At the HISS level, Sc3Ag2Cu (P-3m1) shows a calculated E_gap of 0.00 eV. At the HSE06+D3(BJ) level, Si2C3 (Imma) (+2.4% isotropic strain within the (010) plane) shows an average volume per atom of 10.8 Å³ per atom. According to r²SCAN, Ag8Cu (C2/m) (+3% isotropic strain within the (100) plane) has an a-axis lattice constant of 9.603 angstrom, a lattice parameter b of 2.949 angstrom, a lattice parameter c of 12.21 angstrom, a volumetric mass density of 9.909 g/cc, an average distance from each atom to its closest neighbor of 2.782 angstrom and a smallest first-neighbour distance of copper of 2.672 angstrom. According to r²SCAN, SrMoO4 (I41/amd) has an elastic stiffness coefficient c33 of 152.1 GPa, an elastic stiffness coefficient c44 of 22.72 GPa, a VRH Poisson's ratio of 0.346, an aggregate compressional wave velocity V_P of 4.925 km s⁻¹, an isotropic aggregate V_S of 2.388 km s⁻¹ and an elastic-constant Debye temperature T_D of 311.8 K. In the lab, SrMoO4 (I41/a) shows a Poisson's ratio of 0.3, a longitudinal speed of sound of 5.106 km/s (298 K, Hill average from single-crystal elastic constants, ultrasonic pulse) and a transverse speed of sound of 2.83 km/s (298 K, Hill average from single-crystal elastic constants, ultrasonic pulse). In the lab, SrMoO4 (scheelite, I41/a) shows a Debye temperature of 252 K (from elastic constants). According to HSE03, CuInSb (I4mm) has an average volume per atom of 21.7 Å³ per atom. At the r²SCAN level, ordered Ba0.5Ca0.5Cu4P2 (C2/m) (-0.75% isotropic strain within the (100) plane) shows a calculated E_gap of 0.00 eV. At the BEEF-vdW level, hexagonal Na2CO3 (-0.5% isotropic strain within the (0001) plane) shows an average volume per atom of 12.7 Å³ per atom. Experiment gives unstrained Na2CO3 (C2/m) a volume of 11.56 Å³/atom (295 K, diffraction). At the GGA-PBEsol level, NaAlSiSe4 (I-4) shows a calculated E_gap of 2.59 eV. According to GGA-PBEsol, ScNbF8 (Amm2) has an average volume per atom of 11.9 Å³ per atom. According to r²SCAN, PtPd7 (Cmmm) (uniaxial [001] strain of +3%, laterally clamped) has a DOS within ~0.2 eV of E_F of 2.081 states/eV per atom, an E_strain of 9.205 meV atom⁻¹ and a uniaxial stress (tension positive) of 6.359 GPa. According to GGA-PBEsol, LaBiIn2O6 (Pmn2_1) (+1% biaxial strain in (010), no Poisson relaxation) has a calculated lowest direct band-gap energy E_dir of 2.706 eV. At the OFR2 level, LaPtGaO6 (P312) shows a formation energy of -1.69 eV/atom. According to HSE, CaPb2Se3 (I4/mmm) (on the lattice of CaPb2S3) has an average distance from each atom to its closest neighbor of 2.907 angstrom and a mean Se-site bond distance (CN = 6) of 2.947 angstrom. At the PET-OMat-S+D3(BJ) (machine-learned potential) level, LuSeCl (Pmmn) shows an arithmetic mean of the Voigt and Reuss shear moduli of 16.96 GPa, an aggregate Young's modulus Y (VRH) of 42.91 GPa and a VRH Poisson's ratio of 0.265. At the RPA@r²SCAN level, MgAl2SnO6 (P-3m1) shows a formation energy of -2.72 eV/atom. According to r²SCAN+D4, CS2 (P42/mnm) (remark: doubtful) has a reciprocal of the direction-averaged inverse hole effective mass of 0.998 m0.